## chalcopyrite AgGaS2 (space group I-42d)
r2SCAN+D3 results
shear modulus (isotropic average): 19.0 GPa
effective isotropic Young modulus Y: 52.2 GPa
Poisson's ratio (polycrystalline average): 0.378
single-crystal elastic constant C11: 93.5 GPa
single-crystal elastic constant C12: 64.1 GPa
single-crystal elastic constant C13: 62.8 GPa
experiment: shear modulus 19 GPa, Young's modulus 52 GPa, Poisson's ratio 0.37, C11 87.9 GPa (chalcopyrite, Brillouin scattering), C12 58.4 GPa (chalcopyrite, Brillouin scattering), C13 59.2 GPa (tetragonal, single crystal, 298 K)

## C15 TaV2
r2SCAN+D3 results
shear modulus (isotropic average): 34.4 GPa
effective isotropic Young modulus Y: 98.1 GPa
Poisson's ratio (polycrystalline average): 0.424
single-crystal elastic constant C11: 278 GPa
single-crystal elastic constant C12: 184 GPa
single-crystal elastic constant C13: 184 GPa
experiment: shear modulus 47.8 GPa (10 K, resonant ultrasound spectroscopy), Poisson's ratio 0.375 (300 K, resonant ultrasound spectroscopy); TaV2 (alloy, Im-3m): Young's modulus 143.8 GPa (295 K, resonant ultrasound spectroscopy)

## karelianite (vanadium trioxide)
r2SCAN+rVV10 results
shear modulus (isotropic average): 92.3 GPa
effective isotropic Young modulus Y: 242 GPa
Poisson's ratio (polycrystalline average): 0.309
single-crystal elastic constant C11: 311 GPa
single-crystal elastic constant C12: 127 GPa
single-crystal elastic constant C13: 167 GPa
experiment: shear modulus 81.2 GPa (α-Al2O3 type (trigonal), single crystal, 298 K, Hill average, ultrasonic pulse), Poisson's ratio 0.294 (α-Al2O3 type (trigonal), single crystal, 298 K, Hill average, ultrasonic pulse), C11 256 GPa (high-temperature metallic phase, 273 K), C12 71.5 GPa (high-temperature metallic phase, 298 K), C13 148 GPa (trigonal, single crystal, 293 K, ultrasonic)

## AlB2-type hafnium diboride (space group P6/mmm, no. 191)
PBE+D3 results
shear modulus (isotropic average): 256 GPa
effective isotropic Young modulus Y: 579 GPa
Poisson's ratio (polycrystalline average): 0.130
single-crystal elastic constant C11: 624 GPa
single-crystal elastic constant C12: 64.8 GPa
single-crystal elastic constant C13: 128 GPa
experiment: shear modulus 223 GPa (ceramic), Young's modulus 480 GPa (hexagonal), Poisson's ratio 0.118

## rhodochrosite (manganese(II) carbonate) (space group R-3c, no. 167)
rVV10 results
shear modulus (isotropic average): 44.0 GPa
effective isotropic Young modulus Y: 116 GPa
Poisson's ratio (polycrystalline average): 0.318
single-crystal elastic constant C11: 205 GPa
single-crystal elastic constant C12: 89.5 GPa
single-crystal elastic constant C13: 72.5 GPa
experiment: C11 224 GPa (Brillouin scattering), C12 93 GPa (Brillouin scattering), C13 76 GPa (Brillouin scattering)

## tetragonal titanium beryllide
PBE+D3 results
shear modulus (isotropic average): 153 GPa
effective isotropic Young modulus Y: 335 GPa
Poisson's ratio (polycrystalline average): 0.0959
single-crystal elastic constant C11: 396 GPa
single-crystal elastic constant C12: -5.3 GPa
single-crystal elastic constant C13: 33.2 GPa
experiment: shear modulus 128 GPa (D2b), Young's modulus 282 GPa (D2b), Poisson's ratio 0.099 (D2b)

## LuNi2B2C (space group I4/mmm)
revPBE results
shear modulus (isotropic average): 73.0 GPa
effective isotropic Young modulus Y: 193 GPa
Poisson's ratio (polycrystalline average): 0.323
single-crystal elastic constant C11: 267 GPa
single-crystal elastic constant C12: 149 GPa
single-crystal elastic constant C13: 125 GPa
experiment: C11 293.9 GPa (77 K, ultrasonic phase method), C12 163.4 GPa (77 K, ultrasonic phase method)

## otavite (CdCO3) (space group R-3c)
revPBE+D3 results
shear modulus (isotropic average): 33.6 GPa
effective isotropic Young modulus Y: 90.1 GPa
Poisson's ratio (polycrystalline average): 0.343
single-crystal elastic constant C11: 180 GPa
single-crystal elastic constant C12: 94.0 GPa
single-crystal elastic constant C13: 72.7 GPa

## A15 V3Si (space group Pm-3n)
BEEF-vdW results
shear modulus (isotropic average): 54.5 GPa
effective isotropic Young modulus Y: 150 GPa
Poisson's ratio (polycrystalline average): 0.374
single-crystal elastic constant C11: 250 GPa
single-crystal elastic constant C12: 172 GPa
single-crystal elastic constant C13: 172 GPa
experiment: Young's modulus 213 GPa (ultrasonic), Poisson's ratio 0.298, C11 233.6 GPa (single crystal, 77 K, ultrasonic), C12 120.9 GPa (A15, single crystal, 298 K)

## PbBi2S4 (space group Pnma)
r2SCAN0 results
remark: it relaxed far from the starting structure
shear modulus (isotropic average): 19.9 GPa
effective isotropic Young modulus Y: 48.6 GPa
Poisson's ratio (polycrystalline average): 0.219
single-crystal elastic constant C11: 35.1 GPa
single-crystal elastic constant C12: 18.1 GPa
single-crystal elastic constant C13: -1.2 GPa

## rocksalt cesium hydride
AM05 results
shear modulus (isotropic average): 6.89 GPa
effective isotropic Young modulus Y: 16.3 GPa
Poisson's ratio (polycrystalline average): 0.183
single-crystal elastic constant C11: 20.4 GPa
single-crystal elastic constant C12: 2.7 GPa
single-crystal elastic constant C13: 2.7 GPa

## CeSn3 (space group Pm-3m, no. 221)
r2SCANh results
shear modulus (isotropic average): 26.9 GPa
effective isotropic Young modulus Y: 70.5 GPa
Poisson's ratio (polycrystalline average): 0.310
single-crystal elastic constant C11: 87.7 GPa
single-crystal elastic constant C12: 48.7 GPa
single-crystal elastic constant C13: 48.7 GPa
experiment: Young's modulus 69 GPa (nanoindentation), C11 81 GPa

## Ca3Al2Si3O12 garnet
optB88-vdW results
shear modulus (isotropic average): 102 GPa
effective isotropic Young modulus Y: 254 GPa
Poisson's ratio (polycrystalline average): 0.239
single-crystal elastic constant C11: 308 GPa
single-crystal elastic constant C12: 89.2 GPa
single-crystal elastic constant C13: 89.2 GPa
experiment: shear modulus 108.9 GPa (cubic garnet, single crystal, Brillouin spectroscopy), Poisson's ratio 0.237 (grossular garnet, 300 K, isotropic average from elastic moduli), C11 321.7 GPa (grossular, garnet, single crystal, 298 K, 99 mol% grossular), C12 91.2 GPa (grossular, garnet, single crystal, 298 K, 99 mol% grossular)

## pyrite-type manganese disulfide
BLYP results
shear modulus (isotropic average): 31.4 GPa
effective isotropic Young modulus Y: 77.6 GPa
Poisson's ratio (polycrystalline average): 0.234
single-crystal elastic constant C11: 86.2 GPa
single-crystal elastic constant C12: 29.7 GPa
single-crystal elastic constant C13: 29.7 GPa

## AlB2-type scandium diboride (space group P6/mmm, no. 191)
vdW-DF2 results
shear modulus (isotropic average): 176 GPa
effective isotropic Young modulus Y: 398 GPa
Poisson's ratio (polycrystalline average): 0.129
single-crystal elastic constant C11: 457 GPa
single-crystal elastic constant C12: 52.2 GPa
single-crystal elastic constant C13: 62.3 GPa
experiment: Young's modulus 480 GPa (experiment quoted from Levchenko et al.)

## Bi2Ge3O9 (space group P63/m, no. 176)
vdW-DF-cx results
shear modulus (isotropic average): 31.8 GPa
effective isotropic Young modulus Y: 79.1 GPa
Poisson's ratio (polycrystalline average): 0.245
single-crystal elastic constant C11: 107 GPa
single-crystal elastic constant C12: 20.5 GPa
single-crystal elastic constant C13: 32.7 GPa

## rocksalt sodium fluoride
DFT (r2SCAN) results
shear modulus (isotropic average): 36.5 GPa
effective isotropic Young modulus Y: 89.8 GPa
Poisson's ratio (polycrystalline average): 0.231
single-crystal elastic constant C11: 122 GPa
single-crystal elastic constant C12: 22.2 GPa
single-crystal elastic constant C13: 22.2 GPa
experiment: shear modulus 31.3 GPa (298 K, Hill average of single-crystal elastic constants, ultrasonic), Young's modulus 76.99 GPa (NaCl structure, polycrystal, 298 K, Voigt-Reuss-Hill average of single-crystal constants, from single-crystal elastic constants), Poisson's ratio 0.234 (298.15 K), C11 94.5 GPa, C12 24.2 GPa (cubic, single crystal, 298 K)

## cadmium antimonide (space group Pbca, no. 61)
vdW-DF-cx results
shear modulus (isotropic average): 18.3 GPa
effective isotropic Young modulus Y: 48.5 GPa
Poisson's ratio (polycrystalline average): 0.325
single-crystal elastic constant C11: 66.4 GPa
single-crystal elastic constant C12: 36.0 GPa
single-crystal elastic constant C13: 30.2 GPa

## SmAlO3 (space group Pnma)
BEEF-vdW results
shear modulus (isotropic average): 111 GPa
effective isotropic Young modulus Y: 277 GPa
Poisson's ratio (polycrystalline average): 0.241
single-crystal elastic constant C11: 274 GPa
single-crystal elastic constant C12: 103 GPa
single-crystal elastic constant C13: 99.5 GPa
experiment: shear modulus 123 GPa (perovskite, isotropic aggregate value)

## LaRu4P12 (space group Im-3)
B3LYP results
shear modulus (isotropic average): 104 GPa
effective isotropic Young modulus Y: 256 GPa
Poisson's ratio (polycrystalline average): 0.229
single-crystal elastic constant C11: 285 GPa
single-crystal elastic constant C12: 93.8 GPa
single-crystal elastic constant C13: 93.8 GPa

## zirconium germanate (space group I41/a, no. 88)
SCAN results
shear modulus (isotropic average): 97.6 GPa
effective isotropic Young modulus Y: 257 GPa
Poisson's ratio (polycrystalline average): 0.314
single-crystal elastic constant C11: 422 GPa
single-crystal elastic constant C12: 180 GPa
single-crystal elastic constant C13: 141 GPa

## 312 MAX phase Ti3GeC2
AM05 results
shear modulus (isotropic average): 141 GPa
effective isotropic Young modulus Y: 339 GPa
Poisson's ratio (polycrystalline average): 0.204
single-crystal elastic constant C11: 380 GPa
single-crystal elastic constant C12: 97.8 GPa
single-crystal elastic constant C13: 102 GPa
experiment: shear modulus 141 GPa (speed of sound), Young's modulus 340 GPa (300 K, ultrasonic pulse echo), Poisson's ratio 0.196 (polycrystal, 298 K, resonant ultrasound spectroscopy)

## scheelite-type barium molybdate (space group I41/a, no. 88)
B3LYP results
shear modulus (isotropic average): 24.6 GPa
effective isotropic Young modulus Y: 64.3 GPa
Poisson's ratio (polycrystalline average): 0.310
single-crystal elastic constant C11: 89.8 GPa
single-crystal elastic constant C12: 46.2 GPa
single-crystal elastic constant C13: 39.3 GPa

## smithsonite (ZnCO3) (space group R-3c)
r2SCAN+rVV10 results
shear modulus (isotropic average): 60.7 GPa
effective isotropic Young modulus Y: 159 GPa
Poisson's ratio (polycrystalline average): 0.313
single-crystal elastic constant C11: 278 GPa
single-crystal elastic constant C12: 123 GPa
single-crystal elastic constant C13: 89.1 GPa